SbGaSe2Te in Pm, +3% uniaxial strain along [100]; PBE+D3(BJ); volume: 25.7 Å^3/atom
n = 2 Ruddlesden–Popper Sr3Ti2O7; DFT (PBE); ρ: 4.916 g/cm3; mean nearest-neighbour distance: 2.128 Å; a-axis length: 3.938 Å; c: 20.50 Å; average distance from the Ti site to its 6 nearest neighbors: 1.975 Å [expt.: a = 3.899, c = 20.315 Å (295 K, powder XRD)]
BiScSeTe2 in R3m; DFT (LDA) (remark: doubtful: the gap is so narrow that the bands may be crossed or inverted); calculated E_g (direct): 0.485 eV
InGaS2 in R3m, +2% biaxial strain in the (0001) plane, other dimensions held; MACE-MPA-0+D3(BJ) (machine-learned potential); ΔE vs. the undeformed cell: 6.213 meV/atom; avg. in-plane stress (+ = tension): 1.949 GPa
Cd1 Zr3 in Pm-3m, #221; DFT (PBE); ρ: 7.223 g/cm3; mean nearest-neighbour distance: 3.154 Å; a-axis length: 4.461 Å; average distance from the Cd site to its 12 nearest neighbors: 3.154 Å
Al1 O3 Y1 in R-3c, #167; DFT (PBEsol); average high-frequency dielectric constant: 4.278 [expt.: Al1 O3 Y1 (orthorhombic distorted perovskite (Pbnm), Pnma): electronic permittivity 3.625 (single crystal, along b, 300 K, spectroscopic ellipsometry)]
Hf5 N6 Nb1 in P-3m1, #164, +1% equibiaxial strain in (0001); DFT (r2SCAN); a-axis length: 3.213 Å; c: 15.44 Å; ρ: 12.87 g/cm3; mean nearest-neighbour distance: 2.245 Å; d_min(N–first shell): 2.208 Å; longest N bond length in the first coordination shell: 2.275 Å
Cu1 Mg1 in Pm-3m, #221, +1.5% shear, axes [001] and [110]; EAM (force field) (remark: without LO-TO splitting); highest Γ-point phonon frequency: 270 cm⁻¹
Cl8 In1 Ta1 in P2, #3, using the LuTaCl8 cell parameters; HSE03; calculated energy band gap: 3.12 eV
ordered Sn0.5Ge0.5 in Pmma, #51; DFT (r2SCAN); incompressibility: 54 GPa
Ge1 Mg1 O3 in C2/m, #12, biaxially strained by +2% in the (001) plane, cell otherwise fixed; revPBE+D3(BJ); conduction-band effective mass: 0.35 mₑ
Al1 Ni3 in Pmmn, #59; DFT (LDA); volume: 10.6 Å^3/atom